{"compound": "ErFeO3", "space_group": "Pnma", "method": "PBE+U", "formation energy [eV/atom]": -2.8, "measured": "formation enthalpy -1400 kJ/mol (298.15 K, solid-state electrochemical cells and DSC)"}
{"compound": "corundum-type V2O3", "space_group": "R-3c", "method": "r2SCAN+rVV10", "formation energy [eV/atom]": -2.7, "measured": "formation enthalpy -1210 kJ/mol (298 K)"}
{"compound": "Cs2CdGe3S8", "space_group": "P212121", "method": "BEEF-vdW", "formation energy [eV/atom]": -0.7}
{"compound": "Mo3Sb7", "space_group": "Im-3m", "method": "PBE0", "formation energy [eV/atom]": -0.1}
{"compound": "CoGa3", "space_group": "P42/mnm", "method": "AM05", "formation energy [eV/atom]": -0.3, "measured": "formation enthalpy -118 kJ/mol (give or take 0.023, by high-temperature direct synthesis calorimetry)"}
{"compound": "LaNi", "space_group": "Cmcm", "method": "MACE-MPA-0 (a learned potential that was trained on PBE), at its own relaxed structure and not DFT's", "formation energy [eV/atom]": -0.3, "measured": "formation enthalpy -49.6 kJ/mol, or -0.257 eV/atom (CrB type)"}
{"compound": "YNiC2", "space_group": "Amm2", "method": "PBE0", "formation energy [eV/atom]": -0.4}
{"compound": "monoclinic Ag3VO4", "method": "LDA", "formation energy [eV/atom]": -1.3}
{"compound": "lorandite (TlAsS2)", "method": "vdW-DF-cx", "formation energy [eV/atom]": -0.3}
{"compound": "antifluorite Na2Se", "space_group": "Fm-3m", "method": "revPBE+D3", "formation energy [eV/atom]": -1.1, "measured": "formation enthalpy -337.7 kJ/mol (298.15 K)"}
{"compound": "Li2In2GeS6", "space_group": "Cc", "method": "vdW-DF-cx", "formation energy [eV/atom]": -0.8}
{"compound": "Cu2SnS3", "space_group": "Cc", "method": "r2SCAN, corrected for spin-orbit coupling", "formation energy [eV/atom]": -0.4, "measured": "formation enthalpy -263.8 kJ/mol (powder, measured enthalpy of 2CuS + SnS reaction)"}
{"compound": "Rb2In2(Te4O10)(TeO3)2", "space_group": "P-1", "method": "rev-vdW-DF2", "formation energy [eV/atom]": -1.4}
{"compound": "hexagonal Mn3Ge", "method": "r²SCAN", "formation energy [eV/atom]": -0.1}
{"compound": "perovskite KNiF3", "space_group": "Pm-3m", "method": "revPBE+D3", "formation energy [eV/atom]": -2.2}
{"compound": "Tl3VS4", "space_group": "I-43m", "method": "r²SCAN", "formation energy [eV/atom]": -0.7}
{"compound": "magnetite (Fe3O4)", "method": "PBE+D3", "remark": "D3 may have made this false", "formation energy [eV/atom]": -1.3, "measured": "formation enthalpy -1118.4 kJ/mol (magnetite, 298.15 K)"}
{"compound": "cubic UN", "method": "MACE-MPA-0 (a learned potential that was trained on PBE), at its own relaxed structure and not DFT's", "formation energy [eV/atom]": -1.3, "measured": "formation enthalpy -70.6 kcal/mol (298 K)"}
{"compound": "9R-BaRuO3", "space_group": "R-3m", "method": "HSE", "formation energy [eV/atom]": -1.9}
{"compound": "tetragonal ZrAl3", "method": "vdW-DF-cx", "formation energy [eV/atom]": -0.5, "measured": "formation enthalpy -206.4 kJ/mol (D023 tetragonal (tI16), 298 K, solution calorimetry in liquid Al)"}
{"compound": "VCo3", "space_group": "P63/mmc", "method": "r2SCAN+rVV10", "formation energy [eV/atom]": 0.0}
{"compound": "Nd2Zr2O7", "space_group": "Fd-3m", "method": "rev-vdW-DF2", "formation energy [eV/atom]": -3.6, "measured": "formation enthalpy -4122 kJ/mol, or -3.8835 eV/atom (298 K)"}
{"compound": "L12 LaPd3", "method": "PBE0", "formation energy [eV/atom]": -1.0}
{"compound": "zinc-blende ZnSe", "space_group": "F-43m", "method": "GGA-PBE", "formation energy [eV/atom]": -0.7, "measured": "formation enthalpy -163 kJ/mol (298 K)"}